DFT results

[GFN1-xTB (tight binding)] alpha-Si3N4 (P31c, No. 159): volume = 11 Å³ per atom [lab value: volume = 10.49 Å³/atom (diffraction)]
[HSE06@PBE] monoclinic Cd1 Mg1 S4 Zn2 (Pm, No. 6), (001) biaxial strain, ε = +3%: calculated band gap = 2.7 eV